Calculations on I at the Te position (I_Te) in HgTe (space group No. 154) (1 out of 12) with DFT (PBEsol) (remark: doubtful: it includes the strain energy of another functional's geometry) yield a substitution energy of -0.64 eV. Calculations on a neutral Nb vacancy (V_Nb) in a sheet of NbS₂ (periodic cell with 36 atoms) with revPBE yield a work function of 5.89 eV. With HSE06@PBE, we obtain for a 2D form of Ge₂SSe (space group No. 6) (number of layers: 2) (remark: doubtful) an ionization potential of 5.06 eV. In experiments on Ge2SSe (alloy, Pnma), the ionisation energy is 5.6 eV (XPS). Calculations on Mg2Cd2SeTe3 (space group Cm) with PET-OMAD-S (machine-learned potential) yield a bulk modulus of 39 GPa. With DFT (PBEsol), we obtain for Nb₂WMo₂ (space group No. 166) an average DOS within approximately ±0.2 eV of the Fermi level of 0.526 states/eV per atom. Calculations on Co₂Ni₂GeSi₃ (space group No. 38) with LAK yield a calculated electronic band gap of 0.00 eV. With DFT-LDA, we obtain for a neutral Ba vacancy (V_Ba) in cubic BaSnO₃ (space group No. 221) (periodic cell with 35 atoms) (remark: doubtful: the moment doesn't fit the electron count, so bands are partly filled on this k-mesh) a total spin magnetic moment of the cell of 1.593 μ_B and a maximum local spin moment of 0.086 μ_B. With MS2, we obtain for Te at the I position (Te_I) in NbSbI (space group No. 187) (25% Te substitution) an average DOS within approximately ±0.4 eV of the Fermi level of 0.619 states/eV per atom. Calculations on C (space group Fd-3m) with HSE06@PBE yield a calculated electronic band gap of 5.29 eV. As measured, C (Fd-3m) has a band gap of 5.45 eV (diamond). Calculations on the (11-20) surface of wurtzite CdS (space group P63mc) (10.3 Å film) with DFT (PBEsol) yield an ionization potential of 6.06 eV. When CdS (P63mc) is measured, the ionisation energy is 7.21 eV. With EAM (force field), we obtain for the (010) surface of TiMo (space group No. 65) (11.5 Å slab) a surface energy per unit area of 1.76 J/m^2. Calculations on the (112̄0) surface of CuGaSSe (space group No. 156) (3.9 Å slab) with DFT (PBE) yield an average distance from each atom to its closest neighbor of 2.301 angstrom, a slab thickness between the outermost nuclei of 2.802 angstrom and a closest atom–atom distance of 2.284 angstrom. With r2SCAN meta-GGA, we obtain for K₂NiF₄ (space group No. 69) a maximum local spin moment of 1.708 μ_B. As measured, K2NiF4 (K2NiF4 type, I4/mmm) has an ordered moment of 2 μB (for Ni). With rev-vdW-DF2, we obtain for a 2D form of SnPtS₄ (space group No. 10) (number of layers: 2) an electron affinity of 5.07 eV. Calculations on the (112̄0) surface of Ag₂CeAs₂ (space group No. 164) (6.5 Å slab) with DFT (PBE) yield a surface energy per unit area of 0.83 J/m^2. Calculations on the (010) surface of HfTiSi₄ (space group No. 38) (7.2 Å slab) with DFT (PBEsol) yield a work function of 4.55 eV.